DFT results

compound & space group & case & method & remark & result & measured \\
\hline
monoclinic barium strontium lead telluride (BaSrPb$_4$Te$_6$) & C2/m, No. 12 & - & DFT-PBEsol & - & average volume per atom 35.4 Å³/atom & - \\
wurtzite CdS & P63mc & +0.5% biaxial strain in the (11-20) plane & DFT-r2SCAN & - & perpendicular strain ε$_⊥$ along the (11$\bar{2}$0) normal -0.573 % & - \\
tetragonal scandium hafnium zinc nitride (Sc$_2$HfZnN) & P4/mmm, No. 123 & on the lattice of Sc2TiZnN & N12 & - & N(E) within ~0.2 eV of E$_F$ 0.385 states/eV per atom & - \\
MgTe & Fm-3m & at 2 GPa & QSGW & - & calculated smallest valence-to-conduction band gap at the same k-point 3.804 eV & MgTe (F-43m) at ambient pressure: band gap = 3.6 eV \\
Hf2S & P63/mmc & +1.5% biaxial strain in the (0001) plane, other dimensions held & DFT-HSE06 & - & lowest zone-centre optic mode frequency (negative when imaginary) 78.90 1/cm & - \\
trigonal Y-Zn-Sn compound Y$_2$Zn$_6$Sn & P$\bar{3}$m1, No. 164 & - & DFT-PBEsol & without LO-TO splitting & highest-frequency Γ mode without LO–TO splitting 213 1/cm & - \\
InAl5P6 & C222 & - & DFT-r2SCAN & - & E$_f$ -0.68 eV/atom & - \\
hexagonal Ti$_3$Mo$_3$Ge$_2$Si & P$\bar{6}$2m, No. 189 & -1% uniaxial strain along [0001] & DFT-r2SCAN & - & cell parameter a 7.011 Å; lattice constant c 3.241 Å; density 7.280 g/cm^3; mean nearest-neighbour distance 2.561 Å; minimum first-shell distance around Ge 2.628 Å; distance from germanium to the furthest atom in its first coordination sphere 2.723 Å & - \\